When MgI2 (R-3m) (+1.5% biaxial strain in the (0001) plane) is calculated with DFT (LDA), the calculated direct band gap is 3.283 eV.

When a two-dimensional structure of In1 Sb1 Te3 is calculated with MS2, the calculated direct band gap is 1.094 eV.

When Be1 Cd4 Se8 Zn3 (Pm, #6) is calculated with HSE06@PBE, the calculated direct band gap is 1.961 eV.

When C1 Cs1 N1 Te1 (Pnma, #62) is calculated with HSE06@PBE, the calculated direct band gap is 3.998 eV.

When C2 Si1 Ti1 (P3m1, #156) (+2% (0001) biaxial strain) is calculated with PBE0, the calculated direct band gap is 2.398 eV.

When antimony(III) bromide (C2/m, #12) (-2.4% strain along [100], no Poisson relaxation) is calculated with HSE06@PBE, the calculated direct band gap is 2.832 eV.

In experiments on unstrained HfO2 (monoclinic, P21/c), the smallest direct gap is 5.61 eV (powder, 300 K, diffuse reflectance). When HfO2 (Pca21) (+1% uniaxial strain along [100]) is calculated with HSE06@PBE, the calculated direct band gap is 6.507 eV.

When Ga1 O4 Tl1 Zn1 (R3m, #160) (ε_[11-20] = -1%, uniaxial) is calculated with HSE03, the calculated direct band gap is 1.545 eV.

We ran DFT (LDA) on Sb2 Sc2 Se3 Te3 (R3m, #160) (remark: doubtful: the gap is so narrow that the bands may be crossed or inverted) and found that its calculated direct band gap is 0.423 eV.

We ran PW91 on As2 Cd1 Ti1 (R3m, #160) and found that its calculated direct band gap is 0.838 eV.

When Fe4 Li1 Na3 O8 (P1, #1) is calculated with hybrid DFT (HSE06), the calculated direct band gap is 4.592 eV and the maximum site-projected spin moment is 3.737 μ_B.

We ran RPBE+D3+SOC on As4 Ca3 Sr1 Zn2 (Amm2, #38) and found that its calculated direct band gap is 0.384 eV.

We ran HSE06@PBE on K2 O7 Zn6 (P4₂/mnm, #136) (-2.4% (001) biaxial strain, out-of-plane dimension fixed) and found that its calculated direct band gap is 2.676 eV.

We ran HSE06@PBE on C6 Si5 Sn1 (P3m1, #156) (-2.4% (0001) biaxial strain, out-of-plane dimension fixed) and found that its calculated direct band gap is 3.196 eV.

When unstrained SiO2 (P42/mnm) is measured, the optical gap is 8.75 eV (single crystal, 290 K, optical absorption threshold). When silicon dioxide (P6₃22, #182) (+2.4% (0001) biaxial strain, out-of-plane dimension fixed) is calculated with DFT-PBE, the calculated direct band gap is 5.386 eV.

When ordered WS₁.₂₅Se₀.₇₅ (Pm, #6) (-0.5% (001) biaxial strain) is calculated with DFT (r2SCAN), the calculated direct band gap is 1.256 eV.

We ran HSE06@PBE on Lu1 O8 Ta2 Y1 (P2, #3) (+2.4% (010) biaxial strain, out-of-plane dimension fixed) and found that its calculated direct band gap is 6.325 eV.

Experimentally, Hf3N4 (I-43d) has a band gap of 2.05 eV (soft X-ray absorption and emission spectroscopy). When spinel trihafnium tetranitride is calculated with DFT-PBE, the calculated direct band gap is 1.070 eV.

When antifluorite dilithium telluride is calculated with DFT-PBE, the calculated direct band gap is 3.173 eV.

When Ba2 O6 Sn1 Ti1 (Pmm2, #25) (P = 12 GPa) is calculated with DFT-PBEsol, the calculated direct band gap is 2.582 eV.

When MgSe (zincblende, F-43m) is measured, the band gap is 4.0 eV. When rocksalt magnesium selenide is calculated with HSE06@PBE, the calculated direct band gap is 3.545 eV.

We ran PBE0@PBE on SnWO5 (Cm) (at 2.5 GPa) and found that its calculated direct band gap is 4.830 eV.

In the lab, MgGeN2 (Pna21) shows a band gap of 4.28 eV (film, optical transmittance). When magnesium germanium nitride (R-3m, #166) (+1.6% strain along [0001], no Poisson relaxation) is calculated with HSEsol, the calculated direct band gap is 3.750 eV.

We ran GW (G0W0@PBE) on As2 Ga4 P1 Sb1 (P-42m, #111) and found that its calculated direct band gap is 0.752 eV.

We ran hybrid DFT (HSE06) on a two-dimensional structure of Se6 Sn2 Ti1 (uniaxial ε = +3% along the shortest lattice translation) and found that its calculated direct band gap is 1.351 eV.

Experimentally, unstrained CdSe (sphalerite, F-43m) has a band gap of 1.7 eV (300 K, direct). We ran PBE+D3(BJ) on zincblende cadmium(II) selenide (F-43m, #216) (+0.75% (111) biaxial strain) and found that its calculated direct band gap is 0.486 eV.

When Al1 I1 Mg1 Se2 (P2/m, #10) (sheared by +5.4% between the [001] and [010] axes) is calculated with DFT-PBEsol, the calculated direct band gap is 1.396 eV.

We ran hybrid DFT (HSE06) on ordered Hf₀.₅Ti₀.₅O₂ (Pmc2₁, #26) and found that its calculated direct band gap is 4.635 eV.

We ran HSE06@PBE on ordered ZnS₀.₆₂₅Se₀.₃₇₅ (P3m1, #156) (ε_[1-100] = +1%, uniaxial) and found that its calculated direct band gap is 2.459 eV.

We ran DFT-PBE on a two-dimensional structure of In1 Sb3 Se2 Te4 and found that its calculated direct band gap is 0.866 eV.

When a two-dimensional structure of Sb1 Sc1 Se1 Te2 is calculated with DFT-PBEsol, the calculated direct band gap is 0.857 eV.

Experimentally, CdSnO3 (Pnma) has an optical gap of 3.0 eV (at an unstated temperature). We ran GLLB-SC on perovskite cadmium metastannate and found that its calculated direct band gap is 2.634 eV.